Relaxed structures from a DFT study of GaAs (F-43m) with Y on 1.56% of the Ga sites (3.4×10²⁰ cm⁻³); periodic array of neutral dopants, at the undoped r2SCAN lattice

They can include metastable forms, forms that only their symmetry keeps from distorting, and reference structures, such as a clean host or a free molecule. Many lattices were held, and may come from another functional.

A doped cell (64 As, 63 Ga and 1 Y atoms), relaxed in r2SCAN on the undoped crystal's lattice:
128
Lattice="0 11.336 11.336 11.336 0 11.336 11.336 11.336 0" pbc="T T T"
Y 0 0 0
Ga 2.878 2.878 0.006
Ga 8.458 8.458 0.006
As 4.276 4.276 1.423
As 7.06 7.06 1.423
As 1.561 1.561 1.561
As 9.775 9.775 1.561
Ga 2.878 0.006 2.878
Ga 0.006 2.878 2.878
Ga 11.33 8.458 2.878
Ga 8.458 11.33 2.878
As 4.276 1.423 4.276
As 1.423 4.276 4.276
As 7.085 4.251 4.251
As 4.251 7.085 4.251
As 9.913 7.06 4.276
As 7.06 9.913 4.276
As 12.753 9.918 4.251
As 9.918 12.753 4.251
Ga 5.668 5.668 5.668
Ga 8.502 8.502 5.673
Ga 14.17 8.502 5.669
Ga 11.336 11.336 5.668
Ga 8.502 14.17 5.669
Ga 14.17 14.17 5.673
As 7.06 1.423 7.06
As 4.251 4.251 7.085
As 9.913 4.276 7.06
As 1.423 7.06 7.06
As 7.085 7.085 7.085
As 12.755 7.085 7.085
As 4.276 9.913 7.06
As 9.92 9.92 7.086
As 15.587 9.917 7.085
As 7.085 12.755 7.085
As 12.752 12.752 7.086
As 9.917 15.587 7.085
Ga 8.458 0.006 8.458
Ga 11.33 2.878 8.458
Ga 8.502 5.673 8.502
Ga 14.17 5.669 8.502
Ga 0.006 8.458 8.458
Ga 5.673 8.502 8.502
Ga 11.337 8.501 8.501
Ga 17.003 8.502 8.502
Ga 2.878 11.33 8.458
Ga 8.501 11.337 8.501
Ga 14.171 11.335 8.501
Ga 5.669 14.17 8.502
Ga 11.335 14.171 8.501
Ga 16.999 14.17 8.502
Ga 8.502 17.003 8.502
Ga 14.17 16.999 8.502
As 9.775 1.561 9.775
As 1.561 9.775 9.775
As 7.06 4.276 9.913
As 12.753 4.251 9.918
As 4.276 7.06 9.913
As 9.92 7.086 9.92
As 15.587 7.085 9.917
As 7.086 9.92 9.92
As 12.753 9.919 9.919
As 18.421 9.918 9.918
As 4.251 12.753 9.918
As 9.919 12.753 9.919
As 15.586 12.752 9.92
As 7.085 15.587 9.917
As 12.752 15.586 9.92
As 9.918 18.421 9.918
Ga 8.458 2.878 11.33
Ga 11.336 5.668 11.336
Ga 2.878 8.458 11.33
Ga 8.501 8.501 11.337
Ga 14.171 8.501 11.335
Ga 5.668 11.336 11.336
Ga 11.336 11.336 11.336
Ga 17.004 11.336 11.336
Ga 8.501 14.171 11.335
Ga 14.171 14.171 11.337
Ga 11.336 17.004 11.336
Ga 17.004 17.004 11.339
As 9.918 4.251 12.753
As 7.085 7.085 12.755
As 12.752 7.086 12.752
As 4.251 9.918 12.753
As 9.919 9.919 12.753
As 15.586 9.92 12.752
As 7.086 12.752 12.752
As 12.753 12.753 12.753
As 18.421 12.753 12.753
As 9.92 15.586 12.752
As 15.587 15.587 12.755
As 12.753 18.421 12.753
Ga 8.502 5.669 14.17
Ga 14.17 5.673 14.17
Ga 5.669 8.502 14.17
Ga 11.335 8.501 14.171
Ga 16.999 8.502 14.17
Ga 8.501 11.335 14.171
Ga 14.171 11.337 14.171
Ga 5.673 14.17 14.17
Ga 11.337 14.171 14.171
Ga 17.003 14.17 14.17
Ga 8.502 16.999 14.17
Ga 14.17 17.003 14.17
As 9.917 7.085 15.587
As 7.085 9.917 15.587
As 12.752 9.92 15.586
As 9.92 12.752 15.586
As 15.587 12.755 15.587
As 12.755 15.587 15.587
As 18.421 15.587 15.587
As 15.587 18.421 15.587
Ga 8.502 8.502 17.003
Ga 14.17 8.502 16.999
Ga 11.336 11.336 17.004
Ga 17.004 11.339 17.004
Ga 8.502 14.17 16.999
Ga 14.17 14.17 17.003
Ga 11.339 17.004 17.004
Ga 17.004 17.004 17.004
Ga 22.669 17.004 17.004
Ga 17.004 22.669 17.004
As 9.918 9.918 18.421
As 12.753 12.753 18.421
As 15.587 15.587 18.421
As 18.421 18.421 18.421
Ga 17.004 17.004 22.669
